First-principles data

## Ba16CsO16 (#65)
PBEsol results
crystallographic density Dx: 4.96 g/cm3
energy above the convex hull of competing phases: 70 meV per atom
DOS at EF: 0.04 per eV per atom

## MgY2NSe2F (#2)
r²SCAN results
magnetization M: 0.0 μB per atom

## MgS (#194), (10-11) face
r²SCAN results
surface energy: 0.8 J m-2

## Sc2Te3 (C2/m)
G₀W₀@r2SCAN results
minimum direct gap from r²SCAN-based G₀W₀: 1.85 eV
r2SCAN-based G0W0 direct–fundamental gap difference: 0.78 eV

## InSbS3 (Pnma)
HSE06+D3 results
magnetization M: 0.0 μB per atom

## InAl2BO6 (Pnma)
r²SCAN results
K0: 211 GPa

## CdZn3S4 (R3m)
HSE06 results
theoretical band gap Eg: 2.7 eV
measured: Cd0.25Zn0.75S (alloy, P63mc): band gap = 3.2 eV (film, optical absorption)

## Tc3Ge5 (#118)
r²SCAN results
theoretical band gap Eg: 0.0 eV

## Se8S (#5)
HSE06 results
theoretical direct band gap: 1.83 eV
theoretical band gap with SOC: 1.65 eV

## W3CsTe3 (#176)
r2SCAN+rVV10 results
modulus of rigidity (G): 19 GPa
elastic modulus: 48 GPa

## Ta10Mg6C15 (#229)
r²SCAN results
V/N: 12 Å^3/atom

## LuCuO2 (R-3m)
HSE06 results
theoretical direct band gap: 4.08 eV
theoretical band gap with SOC: 3.87 eV

## Ni2Sr2SiP (#36)
r²SCAN results
theoretical band gap Eg: 0.0 eV

## AlZn7Cu16BiSi7Te32 (#8), (11-1) face
r²SCAN results
surface energy: 0.3 J m-2

## SnPdTl2Se4 (#140)
r²SCAN results
E_form: -0.5 eV per atom

## Al2Cd15Ca2Si6O32 (#2)
r²SCAN results
theoretical band gap Eg: 2.1 eV